| Formula | Symmetry | Case | lab value | Functional | Remark | Highest phonon wavenumber at q = 0 (without LO–TO splitting) [1/cm] |
|---|---|---|---|---|---|---|
| ReFeNi | P3m1 | - | - | r²SCAN | not the ground state; doubtful; without LO-TO splitting | 275 |
| MoNi2Al | P4/mmm | +1.5% shear strain between [110] and [001] | - | HSE | without LO-TO splitting | 335 |
| VRh | Cmmm | -0.8% uniaxial strain along [001] | - | HSE | without LO-TO splitting | 367 |
| ordered Cd0.5Hg0.5S | R3m | - | - | PET-MAD-S 1.6 (machine-learned potential) | without LO-TO splitting | 292 |
| Ta4NiCo | I422 | - | - | r²SCAN | without LO-TO splitting | 336 |
| ZrO2 | Pca21 | - | ZrO2 (monoclinic, P21/c): highest zone-centre phonon = 753 cm⁻¹ (powder, Raman spectroscopy) | GGA-PBEsol | without LO-TO splitting | 711 |
| HfCu2 | P6/mmm | +1.5% biaxial strain in the (0001) plane | - | r²SCAN | without LO-TO splitting | 227 |
| Ga2S2Se | Cc | - | - | GGA-PBEsol | without LO-TO splitting | 386 |
| Ti2NiAu | P4mm | +2.4% biaxial strain in the (100) plane | - | GGA-PBEsol | without LO-TO splitting | 291 |
| RhZn2Ga | P63/mmc | - | - | PET-OMat-S (machine-learned potential) | without LO-TO splitting | 249 |
| ordered In0.25Ga0.5Al0.25As | Pmm2 | +2.4% biaxial strain in the (100) plane, other dimensions held | - | SevenNet-0 (machine-learned potential) | without LO-TO splitting | 310 |
| TiTe2 (titanium ditelluride) | Fd-3m | - | - | MACE-MPA-0 (machine-learned potential) | without LO-TO splitting | 226 |
| Nb3W | Pm-3n | - | - | GGA-PBEsol | without LO-TO splitting | 257 |
| CsAu3Te2 | P-3m1 | - | - | MACE-MPA-0 (machine-learned potential) | doubtful: it relaxed to a cell whose proportions differ from the given one's by over 8%; without LO-TO splitting | 208 |
| Ti4Ta4CrMo | P-1 | - | - | GGA-PBEsol | without LO-TO splitting | 251 |
| CaLaRh2 | P4/mmm | - | - | GGA-PBEsol | without LO-TO splitting | 225 |
| Lu2SiS | R-3m | - | - | r²SCAN | without LO-TO splitting | 346 |
| GaSc2In2N5 | C2/m | - | - | PET-OMAD-S (machine-learned potential) | without LO-TO splitting | 592 |
| Hg3S2Se | C2/c | - | - | PET-OMat-S (machine-learned potential) | without LO-TO splitting | 343 |
| BaSrCuO2Se | I4/mmm | - | - | HSEsol | without LO-TO splitting | 498 |
| Al4Sn | I4/m | - | - | r²SCAN | without LO-TO splitting | 278 |
| Ti2Co3Al | P4/mmm | - | - | PET-OMat-S (machine-learned potential) | without LO-TO splitting | 363 |
| ordered Ga0.25Al0.75Sb0.75As0.25 | Pmm2 | +1.5% biaxial strain in the (100) plane | - | r²SCAN | without LO-TO splitting | 339 |
| ordered Mg0.4Cd0.2Zn0.4O | R-3m | - | - | GGA-PBEsol | without LO-TO splitting | 601 |
| Rh3Cd2Sb | P-3m1 | on the lattice of Rh3Zn2Sb | - | SevenNet-l3i5 (machine-learned potential) | without LO-TO splitting | 232 |
| ordered W0.25Mo0.75 | Immm | on the lattice of TiMo3 | - | HSE03 | without LO-TO splitting | 278 |
| Sr2Ca2Bi2S | I4/mmm | -4.5% uniaxial strain along [001], other dimensions held | - | HSE | without LO-TO splitting | 390 |
| Zr5Co | P4/mmm | +4.5% shear strain between [100] and [001] | - | HSEsol | without LO-TO splitting | 215 |
| TaRu3Al2 | Cmmm | - | - | PET-OMat-S (machine-learned potential) | without LO-TO splitting | 332 |
| GaAlNSb | Cc | - | - | PET-OMat-S (machine-learned potential) | without LO-TO splitting | 609 |
| NdCoSi3 | I4mm | - | - | SevenNet-0 (machine-learned potential) | without LO-TO splitting | 373 |
| Ru2AlSi2 | P-3m1 | on the lattice of Co2AlSi2 | - | MACE-MPA-0 (machine-learned potential) | without LO-TO splitting | 571 |